Simulation summary

| Formula | Space group | Case | Functional | Remark | Result | observed |
|---|---|---|---|---|---|---|
| Li3YSc2S3Te3 | P31m | +1.6% biaxial strain in the (10-10) plane | DFT (LDA) | - | theoretical band gap 1.0 eV | - |
| cubic ScTiMo4 | F-43m | - | DFT-PBEsol | without LO-TO splitting | highest zone-center phonon 346 cm-1 | - |
| KLi2SbS4 | I-42m | +3% shear strain between [110] and [001] | DFT (LDA) | - | theoretical smallest direct gap 2.054 eV | - |
| Mg5VO6 | C2/m | - | MACE-MPA-0 (machine-learned potential) | - | bulk modulus 146 GPa | - |
| 1T-PdSe2 | P-3m1 | - | hybrid DFT (HSE06) | - | volume 20 Å³/atom | PdSe2 (Pbca): volume = 21.20 Å³/atom (diffraction) |
| orthorhombic Bi2S3 | - | under biaxial strain of -0.75% in the (100) plane | r²SCAN+D3(BJ) | without LO-TO splitting | highest zone-center phonon 307 cm-1 | - |
| monoclinic RbTaSBr4 | C2 | - | r²SCAN+D3(BJ) | - | volume 31 Å³/atom | - |
| Zr4C2AsSe | P-6m2 | - | DFT-PBEsol | - | bulk modulus 170 GPa | - |
| trigonal Fe2Si | P-3m1 | under biaxial strain of +1% in the (0001) plane | SevenNet-l3i5 (machine-learned potential) | - | volume 11 Å³/atom | - |
| tetragonal ScPt5P | P4/mmm | - | DFT (r2SCAN) | - | lattice constant a 3.965 Å; lattice constant c 6.919 Å; density 16.05 g/cm³; mean distance to the nearest neighbour 2.551 Å | - |
| trigonal Zr3Nb2TiN6 | P3m1 | - | DFT (r2SCAN) | doubtful | resistivity at 300 K 90 μΩ cm | - |
| trigonal RuAl3 | P-3m1 | - | SG4 | - | theoretical band gap 0.0 eV | - |
| Au2CdGeS3Te | Cm | - | hybrid DFT (HSE06) | - | theoretical band gap 0.6 eV | - |
| cubic Mg2ScAg | F-43m | - | DFT-PBEsol | - | elastic Debye temperature 331.9 K | - |
| MgZrRuAu | P4mm | - | hybrid DFT (HSE06) | - | density of states within about 0.2 eV of the Fermi level 0.347 states/eV per atom; mean Fermi velocity 6.420 10⁵ m/s | - |
| orthorhombic Au2B | Pnnm | with the lattice vectors of Pt2B | PET-OMAD-S (machine-learned potential) | - | lowest optical phonon at the zone centre (negative if imaginary) -56.80 cm⁻¹ | - |
| tetragonal ZnGa2Se4 | P-42m | - | PET-OMAD-S (machine-learned potential) | - | volume 23 Å³/atom | - |
| tetragonal SrCu2Se2 | I4/mmm | - | PET-MAD-S 1.6 (machine-learned potential) | - | lowest optical phonon at the zone centre (negative if imaginary) 80.75 cm⁻¹ | - |
| tetragonal GaAl4P2As3 | I-4m2 | - | DFT (LDA) | doubtful | electron effective mass 0.36 m_e | - |
| MoTaW4 | Cmmm | - | LAK | - | theoretical band gap 0.0 eV | - |
| monoclinic Zr2Co2Ag | C2/m | - | DFT-PBEsol | - | density of states within about 0.4 eV of the Fermi level 0.908 states/eV per atom; spin polarisation near the Fermi level -1.97 % | - |
| rhombohedral BaGa2PbO6 | R-3 | - | hybrid DFT (HSE06) | without LO-TO splitting | highest zone-center phonon 573 cm-1 | - |
| monoclinic CdZn2S3 | Cc | - | PET-OMAD-S (machine-learned potential) | - | volume 21 Å³/atom | - |
| trigonal Ga2BSb3 | P3m1 | - | DFT-PBEsol | - | elastic Debye temperature 290.1 K | - |